Compound & Symmetry & Case & Method & Remark & Result & experiment \\
\hline
lead iron tantalate (Pb$_{2}$FeTaO$_{6}$) & Pmm2, #25 & biaxial ε$_{∥}$ = +2%, (010) plane & PET-OMat-S (machine-learned potential) & not the ground state & volume 14 Å³ per atom & - \\
Pb$_{4}$TeSe$_{3}$ & Pm$\bar{3}$m, #221 & uniaxial strain ∥ [111]: -3.6% & PET-MAD-S 1.6 (machine-learned potential) & without LO-TO splitting & highest zone-center phonon 91 cm⁻¹ & - \\
perovskite potassium zinc fluoride & - & - & r2SCAN & - & volume 13 Å³ per atom & volume = 13.29 Å³/atom (diffraction) \\
CuSmBiO4 & I4mm, tetragonal & +1.6% uniaxial strain parallel to [100] & PET-OMat-S (machine-learned potential) & - & volume 14 Å³ per atom & - \\
TlInAsI & Fmmm & - & PET-OMat-S (machine-learned potential) & - & lowest optical phonon at the zone centre (negative if imaginary) -26.89 cm⁻¹ & - \\
CsCl-type SiRu & - & - & optB88-vdW & - & density of states within about 0.2 eV of the Fermi level 0.143 states/eV per atom & - \\
Na$_{2}$Be$_{3}$S$_{4}$ & P$\bar{6}$m2, #187 & biaxial ε$_{∥}$ = -1.2%, (0001) plane & HSE06@PBE & - & computed band gap 3.4 eV & - \\
W3VS8 & Pmm2 & -0.8% uniaxial strain along [100] & PBE+D3(BJ) & - & computed band gap 0.0 eV & - \\
ZrTi$_{9}$Ge$_{6}$ & Amm2, #38 & +1.6% biaxial strain parallel to (010), zero out-of-plane strain & PBEsol & - & density of states within about 0.4 eV of the Fermi level 0.758 states/eV per atom; energy relative to the unstrained cell 6.496 meV/atom; mean in-plane stress, positive in tension 4.802 GPa & - \\
Sr$_{2}$ZrNbO$_{6}$ & P4/mmm, #123 & - & WC & doubtful: it includes the strain energy of another functional's geometry & formation energy -3.2 eV per atom & - \\
ReSTe & P3m1, #156 & - & PBE & - & density of states within about 0.4 eV of the Fermi level 0.707 states/eV per atom & - \\
InGa$_{4}$Sb$_{5}$ & R3m, #160 & - & PBE & - & volume 32 Å³ per atom & - \\